Calculated properties

1. Li3MgTaO5 (#2), neutral missing Ta atom: DFT (r2SCAN) change in total cell magnetization due to one vacancy 1 μB
2. Nb5N6 (#193), (11-23) facet: DFT (r2SCAN) WF 3.77 eV
3. Sr2CdS3 (P-3m1), (01-12) surface: r2SCAN+rVV10 ionisation energy 4.92 eV
4. Fr2Sc4O7 (#14): r2SCAN+rVV10 B_0 87 GPa
5. Ho2OCl3 (#12): a search for surface states (r2SCAN+rVV10) (remark: 4f levels left out) theoretical band gap narrowing due to unoccupied surface states 0.00 eV, theoretical in-gap extent of occupied surface states above the bulk VBM 0.01 eV, theoretical portion of the bandgap spanned by surface states 0.01 eV
6. Ni3Pt7 (#166): DFT (r2SCAN) theoretical bandgap energy 0.00 eV
7. HfGeO4 (hafnium germanate) (#14): DFT (r2SCAN) mean atomic volume 10.9 A^3/atom [experiment: HfGeO4 (I41/a): volume 10.34 Å³/atom (diffraction)]
8. CdAl2SnN4 (#7), missing N atom: a hydrogen-like model (on r2SCAN+rVV10's band mass) (remark: a hydrogen-like estimate) E_C − E_D (DD-RSH-CAM) 0.03 eV
9. Ag8MnGa7O8SeS7 (#1): DFT (r2SCAN) (remark: the magnetic order is undecided) net magnetic moment μ 0.12 Bohr magnetons per atom
10. Sr3P2O (#167): DFT (r2SCAN) shear modulus 27 GPa, modulus of elasticity 70 GPa
11. Ba4Ta6O13 (#139): DFT (r2SCAN) crystallographic density D_x 9.38 g/cm3, E_hull (compound itself excluded from the hull) 70 meV atom⁻¹, cohesive energy of the solid 6.93 eV/atom, D(E_F) 0.18 per eV per atom
12. LaInO3 (lanthanum indate) (#148): hybrid DFT (HSE06) heat of formation -2.50 eV/atom
13. ScSbO4 (#18): r2SCAN+rVV10 crystallographic density D_x 5.55 g/cm3, cohesive energy of the solid 5.67 eV/atom
14. LaGe3 (#63): DFT (r2SCAN) heat of formation -0.49 eV/atom
15. Mn2Fe5AuN7 (#160): DFT (r2SCAN) shear modulus 52 GPa, modulus of elasticity 141 GPa
16. CsTa3Si6N12 (#189): DFT (r2SCAN) B_0 109 GPa